Calculated properties

Formula	Symmetry	System	expt.	Method	Atomic volume [Å³ per atom]
WMgN2	No. 187	-	-	r²SCAN	9.7
AgLiO	No. 139	-	-	r²SCAN	13.2
SnCs6O	No. 12	-	-	r²SCAN+rVV10	57.6
β-GaSe	P63/mmc	-	volume 24.13 Å³/atom (diffraction)	r²SCAN+rVV10	24.6
ThTeS	No. 129	-	-	r²SCAN	27.3
Ir3OsMo	No. 12	NM calculation	-	r²SCAN	14.3
MgRuB2	Pnma	-	-	r²SCAN	10.9
Ag2CdGeTe4	I-4	-	-	r²SCAN+rVV10	31.7
Mo2CCl2	No. 164	-	-	r²SCAN+rVV10	16.5
Pd9CsTe4	No. 140	-	-	r²SCAN	20.0
Cs2O	Pnma	-	Cs2O (R-3m): volume 33.10 Å³/atom (diffraction)	r²SCAN+rVV10	32.3
KTaB2O6	No. 148	-	-	r²SCAN	12.5
PbPt2Te	No. 59	-	-	r²SCAN	22.1
trizinc divanadate	No. 212	-	-	r²SCAN	11.1
magnesium molybdate	No. 148	-	MgMoO4 (C2/m): volume 13.23 Å³/atom (293 K, diffraction)	r²SCAN+rVV10	13.5
ordered Ba0.5Sr0.5Be2N2	No. 125	-	-	HSE06	12.5
AlFeNa2O4	No. 82	-	-	r²SCAN+U	12.8
Lu8Al4C9	P2/m	-	-	r²SCAN	14.5
WTiKCs4O3F9	No. 6	-	-	r²SCAN	19.9
Pd2CuAg	P4/mmm	-	-	r²SCAN	14.7
Ga11Ru4Mg	No. 10	-	-	r²SCAN	17.7
LaBiSbI3	P3	-	-	r²SCAN+rVV10	47.1
TlHg5K9Te5	No. 1	-	-	r²SCAN+rVV10	34.8
MgAg2SiSe4	No. 82	-	-	r²SCAN+rVV10	24.8